Computed values

| formula | space group | system | measured | theory | remark | result |
|---|---|---|---|---|---|---|
| GeSi4C5 | Cm | +4.5% biaxial strain in the (100) plane | - | DFT (PBEsol) | - | density of states within about 0.2 eV of the Fermi level 0.107 states/eV per atom; energy relative to the unstrained cell 28.75 meV/atom; mean in-plane stress, positive in tension 10.61 GPa |
| 2H-InAs | - | +1% uniaxial strain along [1-100] | - | GFN1-xTB (tight binding) | - | energy relative to the unstrained cell 0.388 meV/atom; uniaxial stress, positive in tension 0.451 GPa |
| TiYSi | P4/nmm | - | - | DFT (r2SCAN) | doubtful | lowest optical phonon at the zone centre (negative if imaginary) 130.5 cm⁻¹ |
| MoWS2Se2 | P-6m2 | -1.5% biaxial strain in the (0001) plane | - | GFN1-xTB (tight binding) | - | energy relative to the unstrained cell 5.135 meV/atom; mean in-plane stress, positive in tension -3.094 GPa |
| NbSnTiS6 | Cm | on the lattice of TiSnNbSe6 | - | PBE+D3(BJ) | - | calculated band gap 0.00 eV |
| wurtzite InSb | P63mc | - | InSb (zincblende, F-43m): bulk modulus = 47.4 GPa | MACE-MPA-0 (machine-learned potential) | - | bulk modulus 40 GPa |
| CsCl-type AlNi | - | on the lattice of IrAl | AlNi (Pm-3m): Poisson's ratio = 0.31 (single crystal, aggregate average of measured single-crystal constants); unstrained AlNi (β2 (CsCl type), Pm-3m): C44 = 113 GPa (single crystal, 298 K) | DFT (PBE) | - | elastic constant C44 72.60 GPa; largest spin moment on one atom 0.000 μB; Poisson's ratio (Hill average) 0.271; longitudinal speed of sound in a polycrystal 5.387 km/s; transverse speed of sound in a polycrystal 3.021 km/s; elastic Debye temperature 418.1 K |
| NbTiGe2 | R-3m | - | - | DFT (PBEsol) | - | formation energy -0.36 eV per atom |
| NaLaSn2O6 | P4/mmm | at 12 GPa | - | DFT (PBE) | - | volume 12.7 Å³ per atom |
| Ga4PAs3 | Pmm2 | on the lattice of Al4PAs3 | - | GFN1-xTB (tight binding) | without LO-TO splitting | highest zone-center phonon 360 cm⁻¹ |
| GaN | - | +1.2% biaxial strain in the (11-20) plane | - | DFT (PBE) | - | energy relative to the unstrained cell 3.818 meV/atom; mean in-plane stress, positive in tension 4.253 GPa |
| CrCsP2Te7 | C2 | - | - | DFT (PBE) | - | lattice constant a 10.21 Å; lattice constant b 11.17 Å; lattice constant c 7.791 Å; density 4.280 g/cm³; mean distance to the nearest neighbour 2.666 Å; β of the conventional cell 95.27 ° |